Computed values

LDA gives BaCuB2O5 (#5) a formation energy from the elements of -2.45 eV/atom.

LDA gives K6Yb3P5S20 (#15) a formation energy from the elements of -1.00 eV/atom.

MS2 predicts that phenakite (beryllium silicate) has a formation energy from the elements of -2.85 eV/atom. Measurements on Be2SiO4 (R-3) find a formation enthalpy of -2117 kJ/mol (298 K, NIST-JANAF thermochemical tables).

r2SCAN+D3 predicts that alpha-bismuth telluride has a formation energy from the elements of -0.27 eV/atom. In the lab, it shows a formation enthalpy of -77.4 kJ/mol (298 K).

PBE gives niggliite (PtSn) a formation energy from the elements of -0.57 eV/atom. In the lab, it shows a formation enthalpy of -117 kJ/mol (give or take 0.022, at 298 K, by direct calorimetry).

PBE0 gives delafossite cuprous aluminate (#166) a formation energy from the elements of -2.21 eV/atom.

AM05 predicts that CsPbI2Br (Pnma) has a formation energy from the elements of -1.09 eV/atom.

r2SCAN+D4 predicts that spinel CuRh2S4 (Fd-3m) has a formation energy from the elements of -0.59 eV/atom.

LAK predicts that Cs3Nb2AsSe11 (Cc) has a formation energy from the elements of -0.88 eV/atom.

PET-OMATPES (a learned potential that was trained on r2SCAN), at its own relaxed structure and not DFT's predicts that Cr5Ge3 (#140) has a formation energy from the elements of -0.11 eV/atom.

MACE-MPA-0 (a learned potential that was trained on PBE), at its own relaxed structure and not DFT's gives L12 CrPt3 (Pm-3m) a formation energy from the elements of -0.26 eV/atom.

HSE06, corrected for spin-orbit coupling predicts that CsCu2I3 (#63) has a formation energy from the elements of -0.82 eV/atom.

optB86b-vdW gives delafossite silver gallium oxide (#166) a formation energy from the elements of -1.35 eV/atom.

r2SCANh gives Ag2WO4 (silver(I) tungstate) (#34) a formation energy from the elements of -1.40 eV/atom. Measurements on Ag2WO4 (phase not stated) find a formation enthalpy of -221.2 kcal/mol (298 K).

PBE+D3 predicts that β-cadmium diphosphide (#96) has a formation energy from the elements of -0.10 eV/atom.

r²SCAN gives pyrite-type MnTe2 (Pa-3) a formation energy from the elements of -0.41 eV/atom. Experiment gives MnTe2 (Pa-3) a formation enthalpy of -125.6 kJ/mol.

PBEsol gives CaZn2N2 (#164) a formation energy from the elements of -0.50 eV/atom.

PBE0 predicts that Mn3B4 (#71) has a formation energy from the elements of -0.12 eV/atom. Experiment gives Mn3B4 (Immm) a formation enthalpy of -236.4 kJ/mol (orthorhombic, 298 K).

revTPSS gives cadmium chromium selenide spinel a formation energy from the elements of -0.58 eV/atom.

rVV10 predicts that NaCl-type strontium sulfide has a formation energy from the elements of -2.29 eV/atom. Measurements on it find a formation enthalpy of -472.4 kJ/mol (298 K).

PBE gives VOCl (vanadium(III) oxychloride) (#59) a formation energy from the elements of -1.81 eV/atom. Measurements on it find a formation enthalpy of -607 kJ/mol (298 K).

r²SCAN gives NaCl-type thulium monotelluride (4f in valence) a formation energy from the elements of -1.76 eV/atom.

BEEF-vdW gives Ba2In2Se5 (Pbca) a formation energy from the elements of -1.31 eV/atom.

rev-vdW-DF2 gives SrB4O7 (strontium tetraborate) (#31) a formation energy from the elements of -2.77 eV/atom. Experiment gives it a formation enthalpy of -3332.6 kJ/mol, or -2.8783 eV/atom (orthorhombic, 298 K).

OFR2 gives Bi4GeTe7 (#164) a formation energy from the elements of -0.21 eV/atom. In the lab, it shows a formation enthalpy of -191 kJ/mol (quantitative DTA).

MS2 gives chalcopyrite zinc germanium arsenide (#122) a formation energy from the elements of -0.16 eV/atom. Experiment gives ZnGeAs2 (I-42d) a formation enthalpy of -73.2 kJ/mol.

BLYP predicts that CsCl-type HfRh has a formation energy from the elements of -0.86 eV/atom. Measurements on it find a formation enthalpy of -191.6 kJ/mol (experimental value quoted from Topor and Kleppa).

LDA gives CrS (chromium(II) sulfide) (#15) a formation energy from the elements of -0.58 eV/atom. Experimentally, CrS (C2/c) has a formation enthalpy of -155.65 kJ/mol (monoclinic, 298 K).

r2SCAN+rVV10 predicts that PbCuAsS3 (Pmn21) has a formation energy from the elements of -0.40 eV/atom.

r2SCAN+D4 predicts that inverse Heusler Fe2CoSi (F-43m) has a formation energy from the elements of -0.34 eV/atom.

PBE+D3 predicts that marcasite iron ditelluride (#58) has a formation energy from the elements of -0.25 eV/atom. As measured, FeTe2 (Pnnm) has a formation enthalpy of -17.3 kcal/mol (ε, 298 K).

BLYP gives AgVO2(IO3)2 (#56) (remark: it relaxed far from the starting structure) a formation energy from the elements of -0.82 eV/atom.